DFT results

At the r2SCAN+rVV10 level, CaLa2Ir2 in No. 65 shows a maximum local moment m_max of 0.04 μB, a magnetization of 0.03 T, a spin polarization ratio at the Fermi energy (absolute value) of 15 % and an energy by which FM order is favored over the best competing order of 10 meV per magnetic atom. At the r2SCAN level, ThCo2GeAs in No. 107 (remark: the magnetic order is undecided) shows a maximum local moment m_max of 1.02 μB, a magnetization of 0.25 T, a spin polarization ratio at the Fermi energy (absolute value) of 2 % and an energy by which FM order is favored over the best competing order of 3 meV per magnetic atom. According to r2SCAN, ZrCoGe in No. 62 has a maximum local moment m_max of 1.18 μB, a magnetization of 0.00 T, a spin polarization ratio at the Fermi energy (absolute value) of 0.0 % and an energy by which FM order is favored over the best competing order of -10 meV per magnetic atom. At the r2SCAN level, Pr2Rh3Ge5 in No. 72 (remark: 4f moments left out; the magnetic order is undecided) shows a maximum local moment m_max of 0.18 μB, a magnetization of 0.00 T, a spin polarization ratio at the Fermi energy (absolute value) of 0.0 % and an energy by which FM order is favored over the best competing order of -2 meV per magnetic atom. At the r2SCAN level, Ti3V2Ga3 in No. 193 shows a maximum local moment m_max of 1.29 μB, a magnetization of 0.00 T, a spin polarization ratio at the Fermi energy (absolute value) of 0.0 % and an energy by which FM order is favored over the best competing order of -50 meV per magnetic atom. According to r2SCAN+rVV10, CrRh2Te4 in C2/m has a maximum local moment m_max of 3.48 μB, a magnetization of 0.00 T, a spin polarization ratio at the Fermi energy (absolute value) of 0.0 % and an energy by which FM order is favored over the best competing order of -21 meV per magnetic atom. At the r2SCAN level, EuPt2Si2 in No. 129 shows a maximum local moment m_max of 6.70 μB, a magnetization of 0.00 T, a spin polarization ratio at the Fermi energy (absolute value) of 0.0 % and an energy by which FM order is favored over the best competing order of -9 meV per magnetic atom. At the r2SCAN level, K2NiP in No. 63 shows a maximum local moment m_max of 0.32 μB, a magnetization of 0.05 T, a spin polarization ratio at the Fermi energy (absolute value) of 77 % and an energy by which FM order is favored over the best competing order of 1.1 meV per magnetic atom. According to r2SCAN, LuFeB4 in Pbam (remark: the magnetic order is undecided) has a maximum local moment m_max of 1.45 μB, a magnetization of 0.00 T, a spin polarization ratio at the Fermi energy (absolute value) of 0.0 % and an energy by which FM order is favored over the best competing order of -1.9 meV per magnetic atom. At the r2SCAN+rVV10 level, U2N2ICl in No. 99 (remark: the magnetic order is undecided) shows a maximum local moment m_max of 1.75 μB, a magnetization of 0.37 T, a spin polarization ratio at the Fermi energy (absolute value) of 100 % and an energy by which FM order is favored over the best competing order of 1 meV per magnetic atom. According to r2SCAN, Ca3Ni8Ag in No. 160 has a maximum local moment m_max of 0.41 μB, a magnetization of 0.17 T, a spin polarization ratio at the Fermi energy (absolute value) of 40 % and an energy by which FM order is favored over the best competing order of 9 meV per magnetic atom. At the r2SCAN level, PdPtF6 in No. 148 shows a maximum local moment m_max of 1.39 μB, a magnetization of 0.22 T and an energy by which FM order is favored over the best competing order of 5 meV per magnetic atom. When it is measured, the saturation moment per atom is 0.212 μB (LiSbF6 type, 4.2 K, magnetization vs 1/H). According to r2SCAN, CeNi2Si2 in I4/mmm has a maximum local moment m_max of 0.51 μB, a magnetization of 0.08 T, a spin polarization ratio at the Fermi energy (absolute value) of 7 % and an energy by which FM order is favored over the best competing order of 4 meV per magnetic atom. At the r2SCAN level, C15 GdPt2 (remark: the magnetic order is undecided) shows a maximum local moment m_max of 7.11 μB, a magnetization of 1.47 T, a spin polarization ratio at the Fermi energy (absolute value) of 15 % and an energy by which FM order is favored over the best competing order of 1 meV per magnetic atom. Experimentally, it has a net moment of 2.33 μB/atom (roughly, by magnetic measurements). At the BEEF-vdW level, ScZrCH in No. 156 shows a maximum local moment m_max of 0.12 μB, a magnetization of 0.17 T and a spin polarization ratio at the Fermi energy (absolute value) of 5 %. At the r2SCAN level, U2SiAs in No. 12 shows a maximum local moment m_max of 2.44 μB, a magnetization of 0.00 T, a spin polarization ratio at the Fermi energy (absolute value) of 0.0 % and an energy by which FM order is favored over the best competing order of -28.5 meV per magnetic atom. According to r2SCAN, Lu2Co2I in No. 187 (remark: the magnetic order is undecided) has a maximum local moment m_max of 1.67 μB, a magnetization of 0.30 T, a spin polarization ratio at the Fermi energy (absolute value) of 17 % and an energy by which FM order is favored over the best competing order of 0.0 meV per magnetic atom. According to r2SCAN, Fe2Ni5Si in P4/mmm has a maximum local moment m_max of 3.05 μB, a magnetization of 1.07 T, a spin polarization ratio at the Fermi energy (absolute value) of 50 % and an energy by which FM order is favored over the best competing order of 8 meV per magnetic atom. At the r2SCAN+U level, Sr2CrNpO6 in No. 87 shows a maximum local moment m_max of 2.41 μB, a magnetization of 0.00 T and an energy by which FM order is favored over the best competing order of -10 meV per magnetic atom. According to r2SCAN, Fe3Pd2CuSb3 in No. 67 has a maximum local moment m_max of 2.97 μB, a magnetization of 0.65 T, a spin polarization ratio at the Fermi energy (absolute value) of 37 % and an energy by which FM order is favored over the best competing order of 10 meV per magnetic atom. At the r2SCAN level, Ni2Pa3B2N3 in No. 139 (remark: the magnetic order is undecided) shows a maximum local moment m_max of 0.35 μB, a magnetization of 0.06 T, a spin polarization ratio at the Fermi energy (absolute value) of 29 % and an energy by which FM order is favored over the best competing order of 0.0 meV per magnetic atom. At the r2SCAN level, NpAs2 in No. 129 shows a maximum local moment m_max of 3.11 μB, a magnetization of 0.00 T, a spin polarization ratio at the Fermi energy (absolute value) of 0.0 % and an energy by which FM order is favored over the best competing order of -14 meV per magnetic atom. Measurements on it find an ordered moment of 1.45 μB (ZrSiS type, for Np). At the r2SCAN+U level, FeAsO4 in No. 2 shows a maximum local moment m_max of 3.87 μB, a magnetization of 0.00 T and an energy by which FM order is favored over the best competing order of -30 meV per magnetic atom. As measured, FeAsO4 (P21/c) has an ordered moment of 4.01 μB (for Fe, 4.2 K, time-of-flight neutron powder diffraction). According to r2SCAN+rVV10, AcS in P63/mmc has a maximum local moment m_max of 0.12 μB, a magnetization of 0.00 T, a spin polarization ratio at the Fermi energy (absolute value) of 0.0 % and an energy by which FM order is favored over the best competing order of -48 meV per magnetic atom.